Calculated properties

1. TaBiO5 (P4/n): MACE-MPA-0 (machine-learned potential) formation energy -1.8 eV/atom
2. HfAg2Zn (Fm-3m): MS0 formation energy -0.1 eV/atom
3. RbMg4P2Bi (R-3m): optB86b-vdW (remark: doubtful: it includes the strain energy of another functional's geometry) formation energy -0.5 eV/atom
4. B2S3 (Cmc21): PBEsol hole mass (harmonic mean over directions) 0.447 m_e, shear modulus (Hill average) 69.89 GPa, Young's modulus (Hill average) 161.2 GPa, Poisson's ratio (Hill average) 0.153, longitudinal speed of sound in a polycrystal 7.788 km/s
5. Li2AcInSe3S (Cm): PET-OMat-S+D3(BJ) (machine-learned potential) bulk modulus 51 GPa
6. Zn4SSe3 (Cm): PBE0 calculated band gap 3.2 eV
7. InPS3Se (P1), uniaxially strained by -3% along [001]: HISS calculated smallest direct gap 3.749 eV
8. Si2GeP4 (Imma): HISS density of states within about 0.4 eV of the Fermi level 0.230 states/eV per atom, highest zone-centre vibration of the computed cell 475.0 cm⁻¹, energy of mixing from Ge3P4 and Si3P4 in the Fd-3m structure 38.51 meV/atom
9. AuPd2In (P4/mmm): PBEsol (remark: without LO-TO splitting) highest zone-center phonon 187 cm-1
10. HfCu (Cmme): optB88-vdW density of states within about 0.4 eV of the Fermi level 0.525 states/eV per atom
11. AlW2Ti (Imm2): HSE06 density of states within about 0.4 eV of the Fermi level 0.460 states/eV per atom
12. kesterite Cu2ZnSnSe4 (I-4): PBEsol+D3(BJ) volume 22 Å³/atom [lab value: Cu2ZnSnSe4 (I-42m): volume = 22.93 Å³/atom (diffraction)]